{"formula": "apatite-type Ca5FO12V3", "xc": "r2SCAN", "remark": "has imaginary modes", "wavenumber of the most imaginary phonon mode [cm⁻¹]": -22, "largest phonon frequency in the Brillouin zone [cm⁻¹]": 944}
{"formula": "Er3NdS6", "sg": "P2_1/m", "case": "at 600 K", "xc": "r2SCAN", "cubic anharmonic force as a percentage of the harmonic force at classical thermal displacements": 24, "four-phonon scattering as a percentage of all scattering of heat-carrying phonons": 8, "coherence contribution to lattice thermal conductivity in percent": 14}
{"formula": "AsCuFeO6", "sg": "C2/c", "case": "at 600 K", "xc": "r²SCAN+U", "cubic anharmonic force as a percentage of the harmonic force at classical thermal displacements": 19, "four-phonon scattering as a percentage of all scattering of heat-carrying phonons": 14, "coherence contribution to lattice thermal conductivity in percent": 11}
{"formula": "Sr4Zr4O11", "sg": "Pm", "xc": "r2SCAN", "pressure derivative of the highest mode frequency [cm-1/GPa]": 6.7, "Gruneisen parameter of the highest phonon mode": 1.18, "lowest Grüneisen parameter among modes from 50 cm-1 upward": 0.4, "B [GPa]": 138}
{"formula": "CoFe2", "sg": "Cmmm", "xc": "PBEsol", "electronic mean free path λ at T = 300 K weighted by contribution to the current [nm]": 48, "current spin polarization (majority spin positive) [%]": 88}
{"formula": "BaLaAuS3", "sg": "Cmcm", "case": "electrons", "xc": "HSE06 with spin–orbit coupling", "thermopower S with 1e+18 carriers/cm³ at 600 K [μV/K]": -594, "thermopower S with 1e+19 carriers/cm³ at 600 K [μV/K]": -397, "thermopower S with 1e+20 carriers/cm³ at 600 K [μV/K]": -209, "thermopower S with 1e+21 carriers/cm³ at 600 K [μV/K]": -68}
{"formula": "Pr2Tl", "sg": "Pmmn", "xc": "r2SCAN", "rms vibrational amplitude of Pr in the a direction at 298 K [Å]": 0.129, "√⟨u_b²⟩ of Pr at 298 K [Å]": 0.119, "rms displacement of Pr along c at 298 K [Å]": 0.130, "rms vibrational amplitude of Tl in the a direction at 298 K [Å]": 0.114, "√⟨u_b²⟩ of Tl at 298 K [Å]": 0.122, "rms displacement of Tl along c at 298 K [Å]": 0.114}
{"formula": "AlCaF6In", "sg": "P312", "case": "conduction electrons", "xc": "HSE06 with spin–orbit coupling", "thermopower S with 1e+18 carriers/cm³ at 900 K [μV/K]": -722, "thermopower S with 1e+19 carriers/cm³ at 900 K [μV/K]": -524, "thermopower S with 1e+20 carriers/cm³ at 900 K [μV/K]": -327, "thermopower S with 1e+21 carriers/cm³ at 900 K [μV/K]": -142}
{"formula": "CsI", "sg": "Fm-3m", "case": "electrons", "xc": "r²SCAN with spin–orbit coupling", "highest power factor normalised by the relaxation time at 300 K with a Seebeck coefficient of magnitude no less than 100 microvolts per K [×10¹⁰ W/(m K² s)]": 2.5, "highest power factor normalised by the relaxation time at 600 K with a Seebeck coefficient of magnitude no less than 100 microvolts per K [×10¹⁰ W/(m K² s)]": 31}
{"formula": "scheelite-type GdO4V", "xc": "r2SCAN", "coefficient of thermal expansion (CTE) in the a direction at 300 K [ppm/°C]": 4.8, "thermal expansion coefficient along the b axis at 300 K [ppm/°C]": 4.8, "αc(300 K) [ppm/°C]": 10.8, "measured": "GdO4V (I41/amd): linear thermal expansion coefficient 4.05 10⁻⁶/K (powder, in the basal plane, 303 to 1173 K, high-temperature X-ray diffraction); GdO4V (zircon, I41/amd): linear thermal expansion coefficient 7.3 10⁻⁶/K (single crystal, along c)"}
{"formula": "O6TeY2", "sg": "P2_12_12_1", "case": "at 600 K", "xc": "r2SCAN", "cubic anharmonic force as a percentage of the harmonic force at classical thermal displacements": 19, "four-phonon scattering as a percentage of all scattering of heat-carrying phonons": 6, "coherence contribution to lattice thermal conductivity in percent": 23}
{"formula": "LiAlAs2O7", "sg": "C2", "case": "at 300 K", "xc": "r2SCAN", "wavenumber below which modes carry 50% of the heat in a polycrystal with 100 nm grains [cm⁻¹]": 99, "wavenumber below which modes carry 90% of the heat in a polycrystal with 100 nm grains [cm⁻¹]": 299}